First-principles data

Ca$_2$NiSi$_3$ (Fmmm, No. 69) by DFT (r2SCAN) -> elastic shear modulus 52 GPa, Young's modulus (Y) 127 GPa
Si2O3 (R-3c) by DFT (r2SCAN) -> elastic shear modulus 29 GPa, Young's modulus (Y) 70 GPa
Al$_3$CoO$_6$ (R3, No. 146) by DFT (r2SCAN) -> elastic shear modulus 164 GPa, Young's modulus (Y) 405 GPa
MAB phase manganese aluminum boride (Cmmm, No. 65) by DFT (r2SCAN) -> elastic shear modulus 140 GPa, Young's modulus (Y) 313 GPa [experiment: shear modulus = 102 GPa (with 9 to 12 vol% of impurity phases, at 300 K, by resonant ultrasound spectroscopy, on a polycrystal), Young's modulus = 243 GPa (with 9 to 12 vol% of impurity phases, at 300 K, by resonant ultrasound spectroscopy, on a polycrystal)]
Ni$_7$Ti$_2$ (C2/m, No. 12) by DFT (r2SCAN) -> elastic shear modulus 85 GPa, Young's modulus (Y) 224 GPa
vanadyl arsenate (Cc, No. 9) by r2SCAN+rVV10 -> elastic shear modulus 42 GPa, Young's modulus (Y) 102 GPa
Ac$_{12}$Ir$_5$Mg$_8$ (F$\bar{4}$3m, No. 216) by DFT (PBEsol) -> elastic shear modulus 16 GPa, Young's modulus (Y) 43 GPa
Bi$_4$Cs$_5$LaTe$_{10}$ (C2/m, No. 12) by r2SCAN+rVV10 -> elastic shear modulus 15 GPa, Young's modulus (Y) 38 GPa
CeTh3Fe4Si4 (P4mm) by DFT (r2SCAN) -> elastic shear modulus 45 GPa, Young's modulus (Y) 112 GPa
C$_4$Re$_2$W$_3$ (P6$_3$/mmc, No. 194) by DFT (r2SCAN) -> elastic shear modulus 290 GPa, Young's modulus (Y) 704 GPa
AgBaDySe$_3$ (Cmcm, No. 63) by DFT (r2SCAN) -> elastic shear modulus 25 GPa, Young's modulus (Y) 63 GPa
Hf$_2$N$_7$Sc$_6$ (P4$_3$32, No. 212) by DFT (r2SCAN) -> elastic shear modulus 153 GPa, Young's modulus (Y) 365 GPa